According to EAM (force field), NiZr2 (space group I4/mcm, no. 140) has a volume per atom of 17.8 Å3/atom. Measurements on it find a volume of 18.47 Å³/atom (diffraction). According to DFT (r2SCAN), Zn2CuNi (space group Pmmm, no. 47) (+2.4% (010) biaxial strain) has a volume per atom of 12.0 Å3/atom. According to PET-OMat-S (machine-learned potential), anatase-type SnO2 (+2% [001] uniaxial strain) has a volume per atom of 14.3 Å3/atom. Experimentally, unstrained SnO2 (P42/mnm) has a volume of 11.91 Å³/atom (diffraction). According to DFT-PBE, Cu3Au-type Cu3Pt has a volume per atom of 13.0 Å3/atom. According to PET-MAD-S 1.6 (machine-learned potential), K2NaAlF6 (space group Fm-3m) has a volume per atom of 13.2 Å3/atom. Measurements on it find a volume of 13.36 Å³/atom (diffraction). At the PET-MAD-S 1.6 (machine-learned potential) level, Pb2TaCGe2 (space group P3m1, no. 156) (pressure: 0.5 GPa) shows a volume per atom of 22.1 Å3/atom. At the DFT-PBEsol level, SiGe2N4 (space group I-42d) (-1% biaxial strain in the (001) plane) shows a volume per atom of 10.6 Å3/atom. At the PW91 level, CoRh (space group P-3m1, no. 164) shows a volume per atom of 12.7 Å3/atom. According to vdW-DF2, Co (space group Fm-3m, no. 225) has a volume per atom of 11.7 Å3/atom. Measurements on Co (Fm-3m) find a volume of 11.13 Å³/atom (diffraction). At the DFT (LDA) level, Ni2AgCu3 (space group Pm) (+1.2% biaxial strain in the (001) plane) shows a volume per atom of 11.7 Å3/atom. At the DFT (LDA) level, GaAlNAs (space group P3m1) shows a volume per atom of 16.2 Å3/atom. At the DFT (LDA) level, MgZnSe2 (space group P3m1) shows a volume per atom of 24.0 Å3/atom. According to DFT-PBEsol, Sn2Na (space group Fmmm, no. 69) has a volume per atom of 27.0 Å3/atom. In experiments on Sn2Na (C2/m), the volume is 28.91 Å³/atom (150 K, diffraction). At the r²SCAN+D3(BJ) level, β-BiI (space group C2/m) (+0.5% uniaxial strain along [100]) shows a volume per atom of 41.0 Å3/atom. In experiments on unstrained BiI (C2/m), the volume is 39.78 Å³/atom (diffraction). According to DFT (r2SCAN), 2H AlCu3 martensite (-2% (001) biaxial strain) has a volume per atom of 11.8 Å3/atom. According to DFT (r2SCAN), In2MgGeO6 (space group P-6m2, no. 187) has a volume per atom of 11.8 Å3/atom. According to DFT (r2SCAN), Ba2CaWO6 (space group I4/m) (-3% biaxial strain in the (110) plane) has a volume per atom of 14.3 Å3/atom. Experimentally, unstrained Ba2CaWO6 (I4/m) has a volume of 14.81 Å³/atom (diffraction). According to RPBE, AuNi3Sn4 (space group P2/m) has a volume per atom of 19.4 Å3/atom. At the DFT-PBEsol level, SnGeSiN4 (space group Cm, no. 8) shows a volume per atom of 10.4 Å3/atom. At the DFT-PBE level, Co3NiAl4 (space group R3) (-1.5% uniaxial strain along [11-20]) shows a volume per atom of 12.1 Å3/atom. At the DFT-PBEsol level, TiHfPb2O6 (space group P4/mmm, no. 123) shows a volume per atom of 13.0 Å3/atom. According to SevenNet-l3i5 (machine-learned potential), B2 CoTi (space group Pm-3m, no. 221) has a volume per atom of 13.2 Å3/atom. At the rigid-ion Morse (force field) level, argutite (GeO2) (pressure: 12 GPa) shows a volume per atom of 9.0 Å3/atom. Measurements on GeO2 (P42/mnm) at ambient pressure find a volume of 9.26 Å³/atom (diffraction). According to DFT-PBE, rock-salt BaSe (space group Fm-3m) has a volume per atom of 37.2 Å3/atom. As measured, it has a volume of 35.94 Å³/atom (diffraction). According to DFT (r2SCAN), ScSbSeTe2 (space group Imm2, no. 44) has a volume per atom of 29.0 Å3/atom. According to DFT (LDA), PbSiGe2 (space group P-4m2, no. 115) (-1% (001) biaxial strain) has a volume per atom of 24.2 Å3/atom. According to DFT-PBE, Ga10Co2OsSc2 (space group P4/mbm, no. 127) has a volume per atom of 15.7 Å3/atom. At the MACE-MPA-0 (machine-learned potential) level, fluorite CdF2 (space group Fm-3m, no. 225) (-1.2% (001) biaxial strain) shows a volume per atom of 13.6 Å3/atom. As measured, unstrained CdF2 (Fm-3m) has a volume of 13.03 Å³/atom (diffraction). According to EAM (force field), NiCu5Ti4 (space group P4/mmm, no. 123) has a volume per atom of 14.1 Å3/atom. According to PET-MAD-S 1.6+D3(BJ) (machine-learned potential), Li2BrCl (space group P4/mmm, no. 123) has a volume per atom of 18.1 Å3/atom. According to PET-MAD-S 1.6 (machine-learned potential), Ti3ZrSi4 (space group Cc, no. 9) (-0.75% (001) biaxial strain) has a volume per atom of 15.4 Å3/atom. According to PBE+D3(BJ), cubic AlSb has a volume per atom of 29.2 Å3/atom. Measurements on AlSb (F-43m) find a volume of 28.86 Å³/atom (diffraction).